When V2Ru3Zn in P4/mmm (-0.8% uniaxial strain along [001]) is calculated with PBEsol, the density of states within about 0.2 eV of the Fermi level is 0.659 states/eV per atom, the energy relative to the unstrained cell is 0.714 meV/atom and the uniaxial stress, positive in tension is -2.074 GPa.

When Li2HgSiSe4 in I-4 is calculated with HSE06, the volume is 24.4 Å³/atom.

When PbHgSe2 in R3m is calculated with r²SCAN+rVV10 (remark: doubtful), the mean electron mass is 0.31 m_e.

We ran PET-OMAD-S (machine-learned potential) on zinc-blende boron phosphide in No. 216 (-3.6% uniaxial strain along [001]) and found that its mean lattice thermal conductivity at 300 K is 488.2 W/(m K), its lattice thermal conductivity across the c axis at 300 K is 507.2 W/(m K), its lattice thermal conductivity along the c axis at 300 K is 450.3 W/(m K) and its mean lattice thermal conductivity at 300 K with a single isotope of each element is 544.6 W/(m K). In experiments on unstrained BP (F-43m), the thermal conductivity is 540 W/(m K) and the thermal conductivity is 350 W/(m K) (300 K). In experiments on unstrained BP (zincblende, F-43m), the thermal conductivity is 4.6 W/(cm K).

When 15R-ZnS in R3m (-1.5% uniaxial strain along [1-100]) is calculated with DSH, the theoretical smallest direct gap is 4.008 eV. As measured, unstrained ZnS (zincblende, F-43m) has a band gap of 3.66 eV (300 K, direct).

We ran BEEF-vdW on MgCdTe2 in No. 160 (-1% uniaxial strain along [0001]) and found that its theoretical smallest direct gap is 1.248 eV.

We ran r²SCAN+rVV10 on FeAg2Cu in P4/mmm and found that its density of states within about 0.2 eV of the Fermi level is 0.527 states/eV per atom, its mean Fermi velocity is 5.993 10⁵ m/s, its spin polarisation near the Fermi level is -49.07 % and its largest spin moment on one atom is 3.190 μB.

When Ge2Si in Fm-3m is calculated with rev-vdW-DF2, the lowest optical phonon at the zone centre (negative if imaginary) is 119.4 cm⁻¹.